How well do first-principles methods describe layered perovskite Sr2MoO4 (I4/mmm)?

### Lattice constant c
| source | value | notes |
|---|---|---|
| experiment | 12.84 Å | K2MgF4 type |
| DFT (PBE) | 13.01 Å | calculated |
| DFT (PBEsol) | 12.84 Å | calculated |
| DFT (r2SCAN) | 12.96 Å | calculated |

### Band gap
| source | value | notes |
|---|---|---|
| experiment | 0 eV | a metal, no gap |
| SCAN | 0.00 eV | calculated |
| optB88-vdW | 0.00 eV | calculated |
| DFT (PBE) | 0.00 eV | calculated |
| DFT (r2SCAN) | 0.00 eV | calculated |
| r2SCAN-L | 0.00 eV | calculated |
| r2SCAN+rVV10 | 0.00 eV | calculated |
| rSCAN | 0.00 eV | calculated |
| TPSS | 0.00 eV | calculated |
| DFT (PBEsol) | 0.00 eV | calculated |
| DFT (LDA) | 0.00 eV | calculated |
| AM05 | 0.00 eV | calculated |
| hybrid DFT (HSE06) | 0.00 eV | calculated |
| PBEsol+U | 0.00 eV | calculated |
| RPBE | 0.00 eV | calculated |

### Lattice constant a
| source | value | notes |
|---|---|---|
| experiment | 3.92 Å | K2MgF4 type |
| experiment | 3.918 Å | powder X-ray diffraction |
| experiment | 3.917 Å | K2NiF4 type, tetragonal, powder X-ray diffraction |
| DFT (PBEsol) | 3.879 Å | calculated |
| DFT (PBE) | 3.922 Å | calculated |
| DFT (r2SCAN) | 3.898 Å | calculated |